{"formula": "AuBrClNa", "sg": "#160", "xc": "MACE-MPA-0 (machine-learned potential)", "remark": "without LO-TO splitting", "highest zone-center phonon frequency [cm⁻¹]": 214}
{"formula": "rock-salt niobium carbide", "sg": "#225", "case": "(001) plane strained biaxially by +2.4%, remaining dimensions unchanged", "measured": "unstrained NbC (Fm-3m): zone-centre TO phonon = 17 THz (zone-centre optical mode, TO and LO not distinguished)", "xc": "PET-MAD-S 1.6 (machine-learned potential)", "remark": "without LO-TO splitting", "highest zone-center phonon frequency [cm⁻¹]": 457}
{"formula": "NaBiS2", "sg": "R-3m", "xc": "revPBE", "remark": "without LO-TO splitting", "highest zone-center phonon frequency [cm⁻¹]": 242}
{"formula": "AlO6Sn2Ta", "sg": "#123", "xc": "GGA-PBEsol", "remark": "without LO-TO splitting", "highest zone-center phonon frequency [cm⁻¹]": 749}
{"formula": "ScGa2AlN4", "sg": "P3m1", "case": "at 4 GPa", "xc": "GGA-PBE", "remark": "without LO-TO splitting", "highest zone-center phonon frequency [cm⁻¹]": 761}
{"formula": "Li2NO2P", "sg": "#36", "case": "(010) biaxial strain, ε = +2%", "xc": "GGA-PBEsol", "remark": "without LO-TO splitting", "highest zone-center phonon frequency [cm⁻¹]": 1069}
{"formula": "MgSiO3", "sg": "R3c", "case": "-2.4% uniaxial strain along [1-100]", "measured": "unstrained MgSiO3 (R-3): highest zone-centre phonon = 802 cm⁻¹ (powder, 293 K, Raman spectroscopy)", "xc": "GGA-PBEsol", "remark": "without LO-TO splitting", "highest zone-center phonon frequency [cm⁻¹]": 845}
{"formula": "hexagonal zinc sulfide", "measured": "ZnS (F-43m): highest zone-centre phonon = 277 cm⁻¹ (Raman scattering at room temperature)", "xc": "GGA-PBEsol", "remark": "without LO-TO splitting", "highest zone-center phonon frequency [cm⁻¹]": 337}
{"formula": "beta-silicon carbide", "measured": "highest zone-centre phonon = 797.5 cm⁻¹ (3C (zinc blende), 292 K, FTIR reflectance)", "xc": "GGA-PBE", "remark": "without LO-TO splitting", "highest zone-center phonon frequency [cm⁻¹]": 775}
{"formula": "ordered W0.5Mo0.5S2", "case": "two-dimensional (2D) nanosheet, -0.5% equibiaxial in-plane strain", "xc": "Stillinger-Weber (force field)", "remark": "without LO-TO splitting", "highest zone-center phonon frequency [cm⁻¹]": 498}
{"formula": "InBPSb", "sg": "Pmm2", "xc": "SevenNet-l3i5 (machine-learned potential)", "remark": "without LO-TO splitting", "highest zone-center phonon frequency [cm⁻¹]": 704}
{"formula": "NiCuSn2", "sg": "P3m1", "xc": "MACE-MPA-0 (machine-learned potential)", "remark": "without LO-TO splitting", "highest zone-center phonon frequency [cm⁻¹]": 221}
{"formula": "Si2TiW", "sg": "#26", "xc": "MACE-MPA-0 (machine-learned potential)", "remark": "doubtful: it relaxed to a cell whose proportions differ from the given one's by over 8%; without LO-TO splitting", "highest zone-center phonon frequency [cm⁻¹]": 411}
{"formula": "GeSe6Sn2", "sg": "#162", "xc": "r2SCAN+D3(BJ)", "remark": "without LO-TO splitting", "highest zone-center phonon frequency [cm⁻¹]": 267}
{"formula": "β-tin Si", "sg": "I41/amd", "case": "+2% biaxial strain in the (001) plane", "measured": "unstrained Si (Fd-3m): highest zone-centre phonon = 521 cm⁻¹ (at room temperature, by Raman spectroscopy)", "xc": "GGA-PBE", "remark": "without LO-TO splitting", "highest zone-center phonon frequency [cm⁻¹]": 288}
{"formula": "B2 AlIr", "sg": "#221", "xc": "SevenNet-0 (machine-learned potential)", "remark": "without LO-TO splitting", "highest zone-center phonon frequency [cm⁻¹]": 187}
{"formula": "MgSe2Sn", "sg": "#166", "xc": "GGA-PBEsol", "remark": "without LO-TO splitting", "highest zone-center phonon frequency [cm⁻¹]": 226}
{"formula": "rock-salt rubidium bromide", "case": "(110) biaxial strain, ε = -1.5%", "measured": "RbBr (Fm-3m): highest zone-centre phonon = 88 cm⁻¹ (film, far-infrared transmission)", "xc": "GGA-PBEsol", "remark": "without LO-TO splitting", "highest zone-center phonon frequency [cm⁻¹]": 100}
{"formula": "HfZrSi2O8", "sg": "I-4m2", "case": "-1.2% uniaxial strain along [100]", "measured": "unstrained HfZrSi2O8 (alloy, I41/amd): highest zone-centre phonon = 1014 cm⁻¹ (Raman spectroscopy)", "xc": "GGA-PBE", "remark": "without LO-TO splitting", "highest zone-center phonon frequency [cm⁻¹]": 987}
{"formula": "Nb2BO", "sg": "R-3m", "xc": "MACE-MPA-0 (machine-learned potential)", "remark": "without LO-TO splitting", "highest zone-center phonon frequency [cm⁻¹]": 507}
{"formula": "ordered AlP0.2As0.8", "sg": "#119", "xc": "MACE-MPA-0 (machine-learned potential)", "remark": "without LO-TO splitting", "highest zone-center phonon frequency [cm⁻¹]": 404}
{"formula": "ordered Al0.75In0.25", "sg": "#139", "case": "(001) plane strained biaxially by +2%, remaining dimensions unchanged", "xc": "DFT-LDA", "remark": "without LO-TO splitting", "highest zone-center phonon frequency [cm⁻¹]": 232}
{"formula": "zinc-blende BP", "sg": "F-43m", "measured": "highest zone-centre phonon = 794 cm⁻¹ (zinc blende, 300 K, Raman scattering)", "xc": "GGA-PBE", "remark": "without LO-TO splitting", "highest zone-center phonon frequency [cm⁻¹]": 800}
{"formula": "SnGe4O5", "sg": "I4/mmm", "xc": "MACE-MPA-0 (machine-learned potential)", "remark": "doubtful: it relaxed to a cell whose proportions differ from the given one's by over 8%; without LO-TO splitting", "highest zone-center phonon frequency [cm⁻¹]": 484}